First-principles data

With r²SCAN, we obtain for Ag5InO4 (P2/m) an E<sub>form</sub> of -0.48 eV per atom.
Calculations on AgPdZr (I4mm, #107) with AM05 yield a density of electronic states g(E) within roughly 0.2 eV on either side of the Fermi level of 0.480 states/eV per atom and an avg. Fermi velocity v<sub>F</sub> of 4.407 10⁵ m/s.
Calculations on ordered Cd<sub>0.8</sub>Hg<sub>0.2</sub>S<sub>0.6</sub>Te<sub>0.4</sub> (R3m, #160) (shear strain of +6.75% between the [11-20] and [1-100] directions) with r²SCAN yield a ⟨d<sub>NN</sub>⟩ of 2.624 angstrom, a shortest center-to-vertex distance in the S coordination polyhedron of 2.531 angstrom and a maximum first-shell bond length around sulfur of 2.634 angstrom.
With HISS, we obtain for ordered WReTe<sub>0.5</sub>S<sub>0.5</sub>Se<sub>3</sub> (Pm, #6) (remark: doubtful: it includes the strain energy of another functional's geometry) a mixing enthalpy with respect to Pmn21 WReSSe<sub>3</sub> and Pmn21 WReTeSe<sub>3</sub> of 3.051 meV/atom.
With GGA-PBEsol, we obtain for Al<sub>4</sub>CuRu (P4/mcc, #124) a calculated density of 4.911 g cm⁻³, a ⟨d<sub>NN</sub>⟩ of 2.522 angstrom, a unit-cell parameter a of 5.836 angstrom, a lattice parameter c of 5.412 angstrom and an average distance from the Ru site to its 10 nearest neighbors of 2.554 angstrom.
Calculations on ordered AlP<sub>0.5</sub>As<sub>0.375</sub>Sb<sub>0.125</sub> (P3m1, #156) with HISS+SOC yield a mean atomic volume of 22.2 Å^3/atom.
Calculations on Hg<sub>6</sub>SeTe<sub>5</sub> (P-4m2, #115) with GGA-PBEsol (remark: doubtful) yield a c-axis phonon thermal conductivity κ<sub>ph</sub> at T = 300 K of 0.918 W m⁻¹ K⁻¹.
Calculations on BaPt2Au4 (I4/mmm) with SCAN yield a mean atomic volume of 19.3 Å^3/atom.
With GGA-PBEsol, we obtain for HgZnSe2 (Pmc21) a mean atomic volume of 25.4 Å^3/atom.
With GGA-PBEsol, we obtain for ordered BaGa<sub>0.5</sub>Al<sub>0.5</sub> (R3m, #160) ((0001) in-plane biaxial strain of +3%) a density of electronic states g(E) within roughly 0.2 eV on either side of the Fermi level of 0.749 states/eV per atom, an E<sub>strained</sub> − E<sub>unstrained</sub> of 13.94 meV/atom and an average of the two in-plane principal stresses (tension taken as positive) of 1.818 GPa.
With PET-MAD-S 1.6 (machine-learned potential), we obtain for FrBrCl (C2/m) a mean atomic volume of 40.4 Å^3/atom.
Calculations on AgCNS (R3m, #160) (uniaxially strained by +1.5% along [1-100]) with r2SCAN+SOC yield a theoretical electronic band gap of 2.54 eV. Measurements on AgCNS (C2/c) find a band gap of 3.4 eV (powder, nanostructure, diffuse reflectance).
With r²SCAN, we obtain for In<sub>5</sub>N<sub>4</sub>P (R3m, #160) (uniaxially strained by -0.75% along [0001]) a lowest zone-center optical phonon frequency (negative if imaginary) of 38.73 cm⁻¹.
Calculations on GaIrTiMg (F-43m, #216) (uniaxially strained by +2% along [111]) with SevenNet-l3i5 (machine-learned potential) yield a mean atomic volume of 15.1 Å^3/atom.
With PET-MAD-S 1.6 (machine-learned potential), we obtain for SrAg2Au2 (I4/mmm) a G<sub>H</sub> of 20.74 GPa, a Young's modulus E in the Hill approximation of 56.32 GPa, an elastic constant C<sub>11</sub> of 75.68 GPa, an elastic constant C<sub>12</sub> of 54.78 GPa, an elastic constant C<sub>13</sub> of 57.91 GPa and an elastic constant C<sub>33</sub> of 113.3 GPa.
Calculations on GaSeCl (P2<sub>1</sub>/m, #11) with SevenNet-0+D3(BJ) (machine-learned potential) (remark: doubtful: it relaxed to a cell whose proportions differ from the given one's by over 8%) yield a lowest zone-center optical phonon frequency (negative if imaginary) of 56.36 cm⁻¹.
Calculations on ordered Al<sub>0.5</sub>Ga<sub>0.5</sub>N (P4/mmm, #123) (superlattice with a 3 + 3 repeat) with HSE06+BSE yield an index of refraction at 589 nm (excitons included) of 2.434.
With rVV10, we obtain for tellurium disulfide (C2, #5) (shear strain of +6.75% between the [001] and [010] directions) (remark: doubtful: it relaxed to a cell whose proportions differ from the given one's by over 8%) an E<sub>strained</sub> − E<sub>unstrained</sub> of 10.49 meV/atom and a shearing stress of 1.827 GPa.
Calculations on SnIn<sub>2</sub>Se (I-42d, #122) with LDA yield an E<sub>form</sub> of -0.20 eV per atom.
With r²SCAN, we obtain for Ga<sub>2</sub>PtMg<sub>6</sub> (P-62m, #189) a mean atomic volume of 19.1 Å^3/atom.
Calculations on Y3Zr (Pmm2) with HSE yield a theoretical electronic band gap of 0.00 eV.
With GGA-PBEsol, we obtain for PbRbSbBr<sub>6</sub> (P312, #149) a G<sub>H</sub> of 3.14 GPa, a Young's modulus E in the Hill approximation of 8.50 GPa, an elastic constant C<sub>11</sub> of 20.08 GPa, an elastic constant C<sub>12</sub> of 14.14 GPa, an elastic constant C<sub>13</sub> of 7.55 GPa and an elastic constant C<sub>33</sub> of 7.68 GPa.
With PET-MAD-S 1.6 (machine-learned potential), we obtain for PbNa<sub>2</sub>S<sub>2</sub> (P-3m1, #164) an E<sub>form</sub> of -1.05 eV per atom.
Calculations on ordered BaTe<sub>0.6</sub>S<sub>0.2</sub>Se<sub>0.2</sub> (Cm, #8) with HSE yield an average distance from the Ba site to its 6 nearest neighbors of 3.421 angstrom.
Calculations on Mo<sub>2</sub>WV<sub>2</sub> (R-3m, #166) with r²SCAN yield a ρ(300 K) of 7.3 uOhm cm.
With GGA-PBEsol, we obtain for AgCuMg<sub>6</sub> (I4/mmm, #139) a density of electronic states g(E) within roughly 0.2 eV on either side of the Fermi level of 0.324 states/eV per atom.
With GGA-PBEsol, we obtain for wurtz-stannite CdCu<sub>2</sub>SiS<sub>4</sub> (+1.5% [010] uniaxial strain, lateral dimensions fixed) a theoretical electronic band gap of 1.02 eV. In the lab, unstrained CdCu2SiS4 (orthorhombic, Pmn21) shows a band gap of 2.45 eV.
Calculations on skippenite (Bi<sub>2</sub>Se<sub>2</sub>Te) (R-3m, #166) (under an applied pressure of 3 GPa) with r2SCANh yield a theoretical electronic band gap of 1.19 eV. In experiments on Bi2Se2Te (alloy, R-3m) at ambient pressure, the band gap is 0.25 eV (ARPES at 10-80 K).
Calculations on SnIn<sub>2</sub>STe<sub>2</sub> (P3m1, #156) (with the lattice vectors of In<sub>2</sub>GeSTe<sub>2</sub>) with SOGGA11 (remark: doubtful: it relaxed to a cell whose proportions differ from the given one's by over 8%) yield a density of electronic states g(E) within roughly 0.2 eV on either side of the Fermi level of 0.462 states/eV per atom.
With HSE, we obtain for Fe<sub>4</sub>TiSc (F-43m, #216) (remark: doubtful) a theoretical electronic band gap of 0.00 eV.
With B3LYP, we obtain for Cu<sub>2</sub>BaO<sub>2</sub> (I4<sub>1</sub>/amd, #141) a theoretical E<sub>g</sub> (direct) of 3.165 eV.
Calculations on AlV<sub>5</sub> (Cmmm, #65) with TM yield a mean atomic volume of 13.6 Å^3/atom.